DFT results

compound, symmetry, theory, volume [Å3/atom], observed
Ba2ZnWO6, Fm-3m, WC, 13.3, volume = 13.37 Å³/atom (diffraction)
monoclinic H2MnO2, C2/m, rVV10, 9.0, "H2MnO2 (P-3m1): volume = 8.20 Å³/atom (300 K, diffraction)"